[r²SCAN] CsZnVO4 (Pna21): enthalpy of formation = -2.3 eV atom⁻¹
[r2SCAN+rVV10] Na₃ErCl₆ (P2₁/c): average volume per atom = 24 Å³/atom; vs expt.: volume 25.21 Å³/atom (diffraction)
[VASP (PBEsol with hybrid band edges)] SnSe doped to 10^19.7 cm⁻³ with sodium and grown at 440 °C with the anion chemical potential a fraction 1 of the way from the anion-poor to the anion-rich limit (remark: in holes, at the solubility limit): log10 of the doping limit in cm⁻³ = 19.90
[PBE] ZrTiAs (P4/nmm): enthalpy of formation = -1.0 eV atom⁻¹
[r²SCAN] Pt₃P₂ (R-3m), (02-21) facet (remark: perhaps lowered by a distortion): specific surface energy = 0.8 J m-2
[HSE (25% exact exchange in Si, 33% in Ge)] Si with 25% Ge, doped with 10^20.11 cm⁻³ Ga, grown at 400 °C: acceptor ionization energy = 0.0410 eV
[VASP (PBEsol with hybrid band edges)] silicon (dopant: gallium, concentration: 10^20.2 atoms/cm³, growth temperature: 650 °C): log10 of the hole concentration in cm⁻³ = 20.17, supersaturation in energy terms = 0.557 eV
[PBE] HO–Si(NH)–S–Si–OH dimers at +0.5% strain: sum of the strain and steric energies = 0.84 eV per dimer
[r2SCAN+rVV10] Na₃DyCl₆ (P-31c): ρ = 2.86 g/cm^3, energy relative to the most stable decomposition products = 14 meV per atom
[r2SCAN+rVV10] CrSBr (Pmmn) (remark: the magnetic order is undecided): magnetic moment per atom = 1.0 Bohr magnetons per atom; vs expt.: saturation moment per atom 0.9167 μB (orthorhombic layered van der Waals, single crystal, in a saturating field, magnetization)
[r2SCAN+rVV10] Y3PtTeI2 (R3m): sliding barrier ΔE_slide = 1.27 meV/Å^2, interlayer sliding barrier (at the harder gap if there are two) = 1.27 meV/Å^2
[our DFT code (LDA, rigid bands)] H|Si2Ge1|F at −1.7% strain with 15×10¹² electrons per cm²: electric-field-induced change in Eg = -95 meV
[HSE06] PdS₆Cl₂ (Cmce): calculated energy gap = 1.8 eV
[r2SCAN+rVV10] PbCdI₃ (P-31m), (0001) facet: specific surface energy = 0.1 J m-2
[r²SCAN] Cs₆Gd₄O₉ (P-3): enthalpy of formation = -2.5 eV atom⁻¹
[r2SCAN+rVV10] Na5AuO2Se (P4/mmm), (100) surface: electron affinity (EA) from the exchange-correlation functional used for the slab = 2.15 eV, IP from the functional used for the slab = 4.13 eV
[r2SCAN+rVV10] PbSnF₆ (R-3): enthalpy of formation = -2.7 eV atom⁻¹
[VASP (PBE, rigid bands)] H|Si1Ge2|CH3 at −2.5% strain with 12×10¹² holes per cm²: electric-field-induced change in Eg = -95 meV, gate voltage = -0.310 V, gate-stack CET = 1.76 nm
[r²SCAN] Be2Al (Fd-3m): enthalpy of formation = 0.1 eV atom⁻¹
[r2SCAN+rVV10] ScZrSb (I4/mmm) (remark: the magnetic order is undecided): magnetic moment per atom = 0.0 Bohr magnetons per atom
[r2SCAN+rVV10] YbPd (Pm-3m): average volume per atom = 20 Å³/atom; vs expt.: volume 20.48 Å³/atom (diffraction)
[r²SCAN] RaZnOS (Cmcm): hydrogenic donor binding energy = 19.93 meV, effective Bohr radius of a hydrogenic donor = 24.8 Å, static relative permittivity εr screening a point charge = 14.4
[r²SCAN] MoAs2 (Cmc21): ρ = 7.96 g/cm^3, energy relative to the most stable decomposition products = 30 meV per atom, cohesion energy = 4.03 eV atom⁻¹, DOS at the Fermi level = 0.17 per eV per atom
[PBE] BaIr (P4/nmm): enthalpy of formation = 0.2 eV atom⁻¹
[r2SCAN+rVV10] Li₃B₈N₉ (Cm): calculated energy gap = 0.3 eV
[our DFT code (PBEsol)] HfO2: the (−111) surface of monoclinic HfO2 with 3 O and 2 H added, structure add24e: E − E_start = -0.43 eV
[drift-diffusion with the PBEsol barrier (HSE06 oxide band edges)] MoC on 1.8 nm HfO2 and 0.4 nm SiO2, cap plane with 2 Al, oxygen plane with 2 N: Vth = 0.407 V, channel charge per unit area = 5.82 10¹²/cm²
[PET-MAD, by classical dynamics] NaInF₄ (I4₁/amd), element: F, temperature: 800, vacancies: 0 (remark: an upper limit, from simulated cells that differ widely): log10 D*(F) at 800 K (value or upper limit, perfect crystal, universal-potential MD) = -5.81 cm²/s, log₁₀ σ_ion of F (value or upper limit, 800 K, perfect crystal, uMLIP-MD) = -0.76 S/cm
[a learned potential, which relaxed it where DFT didn't] Al2Mo3O12 (R32): volume from machine-learning force field relaxation without DFT refinement = 14.63 Å³/atom, formation energy of the structure optimised solely with a machine-learnt potential = -2.348 eV atom⁻¹, ML-predicted energy above hull at the ML-relaxed geometry = 58 meV per atom
[r²SCAN] Si: silicon with 2 O and 1 Si added, structure 8aa3a1: E − E_start = -0.64 eV
[DD-r2SCANH with spin-orbit coupling] RbMoO₂(AsO₄) (Fddd): calculated energy gap = 5.9 eV
[r²SCAN] half-Heusler NiZnSb: enthalpy of formation = -0.2 eV atom⁻¹